Calculations on the strontium nickel silicide SrNi₂Si in P6₃/mmc, hexagonal with r2SCAN+rVV10 yield a formation enthalpy of -0.49 eV per atom. Calculations on the barium cadmium gallium oxide BaCdGa₄O₈ in Imm2, orthorhombic with r²SCAN yield a bulk elastic modulus of 101 GPa. With PBE0, we obtain for the calcium aluminum oxide Ca₃Al₂O₆ in R3̄, rhombohedral a volume of 13.7 Å^3/atom. In experiments on Ca3Al2O6 (Pm-3m), the volume is 13.43 Å³/atom (diffraction). Calculations on Y₂Se₂S in Immm, orthorhombic with strained cells' levels (r2SCAN, without spin-orbit coupling) yield a deformation potential constant for holes of 2.5 eV. With r2SCAN+U, with HSE06's ε∞, we obtain for the lithium tungsten oxide Li₇W₅O₁₆ in P1, triclinic a maximum zone-center phonon frequency with LO-TO splitting of 924 cm^-1 and a highest principal index of refraction of 2.30. Calculations on Al₂Si₂O₇ in P2₁/c, monoclinic with Slack's formula on r2SCAN's elastic constants yield a phonon thermal conductivity at T = 300 K (Slack model) of 12.8 W/m·K. With r²SCAN, we obtain for the yttrium gallium sulfide Y₃GaS₆ in Cmc2₁, orthorhombic (temperature: 900, carriers: electrons, doping: 19) a μe (AMSET, 900 K, second-best axis) of 3 cm2/V·s, a relative contribution of polar optical phonons to electron scattering in the pure crystal at 900 K of 97 %, an inverse electron lifetime due to polar phonons in the impurity-free crystal at 900 K of 450.2 per ps, an electron mobility at n = 10¹⁹ cm⁻³ and 900 K (AMSET) of 3 cm2/V·s, a σ (AMSET, ne = 10¹⁹ cm⁻³, T = 900 K) of 5 S/cm and a maximum n-type power factor along the best axis at 900 K (AMSET) of 9.4 μW/(cm K²). With phonons at Γ and the response to a field (r2SCAN), we obtain for sulvanite Cu₃NbTe₄ in P4̄3m, cubic (temperature: 600, bands: hse06, carriers: holes, doping: 19) a DC dielectric constant specified in the AMSET settings of 9.3 and an effective polar-optical-phonon (POP) energy of 17 meV. Calculations on the (1 0 1) surface plane of ScAsS in P4/nmm, tetragonal with r2SCAN+rVV10 yield an E_vac − EF of 5.20 eV. With HSE06 with spin-orbit coupling where it matters, averaged at 300 K, over all directions, we obtain for chalcopyrite MgSnAs₂ an average effective mass of holes with the HSE06 hybrid functional of 0.51 m_0. With r2SCAN+rVV10, we obtain for the (0 1 1) surface plane of lead gallium telluride PbGa₂Te₄ in Cccm, orthorhombic an IP of 5.81 eV. With r²SCAN, we obtain for the lead tantalum selenide PbTaSe₂ in P6̄m2, hexagonal a width of the photon-energy interval showing hyperbolic behaviour of 0.00 eV, a C* (CIE L*C*h) of 5, a color coordinate L* of 67, a red–green coordinate a* of 4, a CIELAB b* of -2 and a smallest eigenvalue of the plasma frequency tensor of 2.36 eV. With HSE06, we obtain for the strontium calcium oxide SrCaO₂ in P4/mmm, tetragonal a calculated energy band gap of 4.94 eV. With r²SCAN, we obtain for intermetallic BaAu₃Cd₂ in Cmcm, orthorhombic a density of 10.60 g/cm3, a ΔE vs. competing phases of 8 meV per atom, a cohesive energy per atom of 2.92 eV per atom and an electronic density of states at the Fermi level N(EF) of 0.39 per eV per atom. Calculations on the iron cobalt boride FeCoB₂ in P2₁/m, monoclinic (j: 0.2, double counting: fixed, bands: r2scan, kelvin: 600) with r2SCAN+DMFT at 600 K with J = 0.2 eV and a fixed double counting, paramagnetic, with an assumed rate for phonons (remark: with mostly assumed scattering) yield a paramagnetic-state electrical resistivity at 600 K from dynamical mean-field theory of 97 micro-ohm cm and a S(600 K) from paramagnetic DMFT of 5.3 μV/K. Calculations on AgGaSiO₄ in R3c, rhombohedral with r²SCAN yield a hydrostatic piezoelectric coefficient dh of 1.5 pC/N, a minimum principal piezoelectric strain coefficient for a field along the polar axis of -2.17 pC/N, a largest shear piezoelectric strain constant of 9.3 pC/N and a highest piezoelectric coupling k² for thickness-shear vibration of 5.1 %. Calculations on zincblende ZnS with Boltzmann equation in r2SCAN yield a wave-like tunneling fraction of the lattice thermal conductivity at 300 K from the Boltzmann transport equation with r2SCAN of 1.08 %, a max/min LTC anisotropy at 300 K (DFT-r2SCAN + BTE) of 1.00, a r2SCAN BTE phonon thermal conductivity κph in the direction of poorest heat conduction at 300 K of 36.04 W/m·K, a mean relative phonon linewidth at 300 K (BTE, r2SCAN) of 1.78 %, an average lattice thermal conductivity at 300 K from the Boltzmann transport equation with r2SCAN of 36.04 W/m·K and a r²SCAN κl,avg at T = 300 K and grain size d = 20 nm of 4.53 W/m·K. As measured, ZnS (F-43m) has a thermal conductivity of 18.6 W/(m K) (polycrystal, 99.99% dense, 300 K, steady-state longitudinal heat flow). With HSE06, we obtain for the barium cadmium sulfide Ba₂CdS₃ in Pnma, orthorhombic a calculated energy band gap of 3.16 eV. With r²SCAN, we obtain for CuIn₃P₂S₂ in P4̄m2, tetragonal a λ (r2SCAN, 0.1 holes/atom) of 0.17, an Allen–Dynes log-average phonon frequency (0.1 holes/atom, r2SCAN) of 13.3 meV, an anisotropic Tc at a doping of 0.1 holes per atom (r2SCAN) of 0.0 K and a r2SCAN superconducting transition temperature at a doping of 0.1 holes per atom of 0.0 K. With r²SCAN, we obtain for the tantalum carbide Ta₃C₂ in P3̄m1, trigonal a magnetic moment per atom of 0.00 μB per atom. Calculations on the tin telluride Sn₂Te₅ in C2/m, monoclinic (temperature: 300) with r²SCAN yield a 4-phonon to total scattering rate ratio for heat-carrying modes (phonon BTE, r2SCAN, 300 K) of 10.3 % and a MFP below which phonons contribute 50% of κ_lat at 300 K (r²SCAN, BTE) of 7.9 nm. With r²SCAN, we obtain for intermetallic Sr₄MgIn₃ in Im3̄m, cubic a volume of 33.9 Å^3/atom. With r2SCAN+U, we obtain for the magnesium molybdenum oxide Mg₃Mo₂O₇ in Cc, monoclinic a shear modulus of 74 GPa and a tensile modulus of 195 GPa. With Boltzmann equation in r2SCAN, we obtain for the magnesium mercury telluride Mg₃HgTe₄ in P4̄3m, cubic a wave-like tunneling fraction of the lattice thermal conductivity at 300 K from the Boltzmann transport equation with r2SCAN of 3.33 %, a max/min LTC anisotropy at 300 K (DFT-r2SCAN + BTE) of 1.00, a r2SCAN BTE phonon thermal conductivity κph in the direction of poorest heat conduction at 300 K of 2.54 W/m·K, a mean relative phonon linewidth at 300 K (BTE, r2SCAN) of 1.79 % and a r2SCAN direction-averaged lattice thermal conductivity κL at 300 K of 2.54 W/m·K.